Simulation summary

Task: estimate the PET-MAD-S 1.6 (machine-learned potential) result for Al4NP3 (R3m).
Answer: bulk modulus B0 97 GPa

Q: What does GGA-PBEsol give for Zn₃InGaO₆ (R3m) (+2.4% uniaxial strain along [1-100])?
A: The theoretical smallest direct gap is 0.952 eV.

Q: What does GW (G0W0@PBE) give for ordered GaP₀.₅As₀.₅ (Pmn2₁) (-1% biaxial strain in the (001) plane) (remark: doubtful: the k-points may have missed a band edge, or a crossing of bands)?
A: The theoretical electronic band gap is 1.83 eV.
Experiment gives unstrained GaP0.5As0.5 (alloy, F-43m) a band gap of 2.0 eV (300 K).

Task: estimate the GGA-PBEsol result for MgCoF₄ (Cmmm).
Answer: lowest zone-center optical phonon frequency (negative if imaginary) 71.49 cm^-1